MACE-MPA-0 (machine-learned potential) run on ScAg₃Cl₆ (R3̄) finished: arithmetic mean of the Voigt and Reuss shear moduli = 8.31 GPa, VRH Young's modulus = 23.10 GPa, C11 = 52.01 GPa, C12 = 33.95 GPa, C13 = 25.53 GPa, C33 = 43.87 GPa
PBEsol run on Ag2SiSe3 (P21/c), on the lattice of Ag2SiS3 (remark: without LO-TO splitting) finished: highest Γ-point phonon frequency = 479 cm^-1
r²SCAN+D3(BJ) run on tin tetrafluoride (SnF₄) (I4̄3m), at 6 GPa finished: unit-cell parameter a = 4.848 Å, calculated density = 5.674 g/cm³ [observed: SnF4 (I4/mmm) at ambient pressure: density 4.78 g/cm³ (292 K)]
HSE06 run on ZrSiC₂ (Pmn2₁), same cell size and shape as TiSiC₂ finished: calculated bandgap = 1.05 eV
RS-DDH run on magnesium tantalate (MgTa₂O₆) (P4₂/mnm), +3% (001) biaxial strain finished: calculated E_g^dir = 4.792 eV [observed: MgTa2O6 (P42/mnm): optical gap 4.28 eV (at an unstated temperature, from the absorption edge in transmission, on a single crystal)]
PBEsol+DMFT run on Cu₅V₃ (Amm2) finished: max. long-lived d moment (PM state) = 1.782 Bohr magnetons, largest instantaneous d-shell moment m_inst = 2.513 Bohr magnetons
LDA run on Ga4PN2Sb (P-4m2) finished: E_form = -0.18 eV/atom
HSE06 run on Zn₂Cd₄Se₂Te₃S (P1), -1% (100) biaxial strain finished: minimum optical phonon frequency ω_min at the Γ point (imaginary modes negative) = 36.91 cm^-1
r2SCAN run on ordered Mg₀.₅Zn₀.₅In₂O₄ (F4̄3m) finished: electron band mass = 0.24 m₀
HSE06 run on ordered TiPdGe₀.₅Si₀.₅ (R3m) finished: calculated density = 6.750 g/cm³, mean NN distance = 2.525 Å, unit-cell parameter a = 4.144 Å, unit-cell edge length c = 40.62 Å, average distance from the Pd site to its 8 nearest neighbors = 2.538 Å
PBEsol run on ordered Ba₀.₅Sr₀.₅SbO₂Cl (Amm2) finished: total (electronic + ionic) dielectric constant = 12.3
r2SCAN run on Hg₂Be₃SSe₄ (R3m) (remark: without LO-TO splitting) finished: highest Γ-point phonon frequency = 615 cm^-1
r²SCAN-L run on Al₃PtMg₃Ge₂ (P6̄2m) finished: E_form = -0.45 eV/atom
PBEsol run on rutile stannic oxide (P4₂/mnm), -3% strain along [001], no Poisson relaxation finished: elastic strain energy = 15.33 meV per atom, σ (uniaxial, tension positive) = -13.39 GPa
r2SCAN run on rhombohedral aluminium carbide, -2% (101̄0) biaxial strain (remark: without LO-TO splitting) finished: highest Γ-point phonon frequency = 939 cm^-1 [observed: Al4C3 (R-3m): highest zone-centre phonon 864 cm⁻¹ (the highest of six Raman-active modes, at room temperature, by Raman spectroscopy, on a powder)]
PET-MAD-S 1.6 (machine-learned potential) run on ScCsS₂ (P6₃/mmc) finished: minimum optical phonon frequency ω_min at the Γ point (imaginary modes negative) = 46.35 cm^-1
r2SCAN run on MgSrOTe (P6₃mc) finished: E_form = -2.12 eV/atom
rev-vdW-DF2 run on PdAlSn (F-43m) finished: B_0 = 95 GPa
HSE06 run on 4H-ZnS (P63mc), +4.5% shear strain between [1-100] and [11-20] finished: calculated E_g^dir = 3.308 eV [observed: unstrained ZnS (4H, P63mc): band gap 3.85 eV]
r2SCAN run on Pt₂PdSb₂ (R3̄m), +2% uniaxial deformation along [11̄00] finished: volume = 20.0 Å3/atom
HISS run on ordered In₀.₈Al₀.₂N (R3m), -3% uniaxial deformation along [11̄00] finished: calculated bandgap = 1.69 eV
PBEsol run on NaBeP (P4/nmm) finished: total (electronic + ionic) dielectric constant = 12.7
HSE06 run on hcp Cd (P63/mmc), -2.25% uniaxial strain along [11-20] finished: calculated bandgap = 0.00 eV [observed: unstrained Cd (P63/mmc): band gap 0 eV (a metal, no gap)]
PBEsol run on CuAg₂SiSSe₃ (Cm) finished: minimum optical phonon frequency ω_min at the Γ point (imaginary modes negative) = 41.24 cm^-1